Ba4N2HBr in #166; DFT (r2SCAN); volume: 26.6 Å³/atom
strontium nickel silicide (SrNiSi3) in #107; DFT (r2SCAN); volume: 17.0 Å³/atom
Nb6NiRh in Pm-3; DFT (r2SCAN); volume: 16.7 Å³/atom
beta-germanium(II) telluride; DFT (r2SCAN); volume: 26.7 Å³/atom; vs experiment: volume = 27.27 Å³/atom (diffraction)
cubic tristrontium aluminate; r2SCAN+rVV10; volume: 14.9 Å³/atom
CuGeAsSe in #29; DFT (r2SCAN); volume: 21.7 Å³/atom
iron diselenide in #61; DFT (r2SCAN); volume: 16.2 Å³/atom; vs experiment: FeSe2 (Pnnm): volume = 16.58 Å³/atom (diffraction)
La2MgGeO6 in R-3; DFT (r2SCAN); volume: 11.7 Å³/atom